DFT results

crystal  symmetry  system  experimental value  functional  remark  result
C7H11NO4  P21  at 4 GPa  -  r2SCAN+D3(BJ)  without LO-TO splitting  top zone-centre optical mode 3597 cm-1
As$_{4}$HgMgSi$_{2}$  Ama2  -  -  N12-SX  doubtful: it includes the strain energy of another functional's geometry  relative energy E$_{rel}$ (reference: I$\bar{4}$ ordering) 99.89 meV/atom
As$_{4}$Ga$_{7}$P$_{2}$Sb  R3m  -  -  HSE06  -  computed E$_{gap}$ 0.51 eV
thallium ytterbium sulfide (TlYbS$_{2}$)  P6$_{3}$/mmc  at the lattice parameters of CsYbS$_{2}$  -  r2SCAN  -  second-order elastic constant C$_{33}$ 62.23 GPa; second-order elastic constant C$_{44}$ 9.12 GPa; ν$_{VRH}$ 0.252; polycrystalline longitudinal sound velocity 2.893 km/s; polycrystalline transverse sound velocity 1.667 km/s; Debye temperature (elastic) 181.7 K
C4H12Al2B12Cl12  P21/c  at 3 GPa  -  LMBJ  -  computed minimum vertical band gap 4.093 eV
C14H4Br10  P-1  at 2 GPa  -  HSE06+D3  -  conduction-band effective mass 0.62 m₀
intermetallic SrPtCu$_{4}$  P$\bar{6}$m2  -  -  r2SCAN  -  density of states within about 0.2 eV of the Fermi energy 0.292 states/eV per atom
pyrite-type PdSe$_{2}$  -  -  PdSe2 (Pbca): volume = 21.20 Å³/atom (diffraction)  r2SCAN  -  average volume per atom 20.2 Å^3/atom
Br$_{7}$STa$_{3}$  Cm  under uniaxial strain of +3% in the [010] direction, other dimensions fixed  -  HSE12  -  computed E$_{gap}$ 1.87 eV
HfIr2Cu  P4/mmm  -  -  PBEsol  -  bulk modulus K 253 GPa
VMoMnGe  F-43m  -  -  LDA  not the ground state; doubtful  ΔE$_{f}$ -0.10 eV per atom
intermetallic Rh$_{4}$NiCu  P3m1  under uniaxial strain of -2.4% in the [0001] direction, other dimensions fixed  -  SCAN+rVV10  -  density of states within about 0.2 eV of the Fermi energy 1.172 states/eV per atom; spin polarization near the Fermi level -2.73 %; largest single-site spin moment (m$_{max}$) 0.963 Bohr magnetons